Calculated properties

Crystal & Space group & System & Functional & Remark & Cell volume per atom [Å³/atom] & experiment \\
\hline
triclinic C9H6FNO3S & P-1 & - & r²SCAN+D3(BJ) & - & 10.4 & volume = 11.53 Å³/atom (298 K, diffraction) \\
trigonal TiMoReS6 & P3m1 & - & r²SCAN+rVV10 & - & 18.2 & - \\
hexagonal MgAl2P2 & P63/mmc & - & r2SCAN & - & 19.4 & - \\
monoclinic Hf4Co2NiPt & Pm & 5 GPa & MACE-MPA-0 (machine-learned potential) & - & 16.3 & - \\
Sc4As2PSe & P4/mmm & - & HSE06 & - & 19.8 & - \\
rhombohedral NaHgF3 & R3c & - & LDA & doubtful: it relaxed to a cell whose proportions differ from the given one's by over 8% & 13.2 & - \\
MgGa2 & I4/mmm & - & OFR2 & - & 17.8 & MgGa2 (P63/mmc): volume = 19.01 Å³/atom (diffraction) \\
monoclinic Sn3O4 & P21/c & - & r²SCAN+rVV10 & - & 16.1 & - \\
hexagonal AgZn5 & P-62m & - & LDA & - & 13.3 & - \\
orthorhombic Ta & Cccm & - & PBEsol & - & 18.1 & Ta (P-421m): volume = 18.41 Å³/atom (diffraction) \\
tetragonal La2CuAu3In4 & P-4m2 & - & PET-MAD-S 1.6 (machine-learned potential) & - & 23.2 & - \\
monoclinic La8P2Te4SeS & C2/m & - & BEEF-vdW & - & 31.0 & - \\
trigonal TlSnSbBr6 & P312 & - & PBEsol & - & 36.7 & - \\
NaCl-type ZnS & - & (001) in-plane biaxial strain of -1.6% & LDA & - & 15.0 & unstrained ZnS (4-layer polytype, P63mc): volume = 19.81 Å³/atom (diffraction) \\
hexagonal TlPbGeO3F & P-6m2 & - & SevenNet-l3i5 (machine-learned potential) & - & 20.9 & - \\
tetragonal YCuC & P42/mmc & - & HSE06 & - & 15.9 & - \\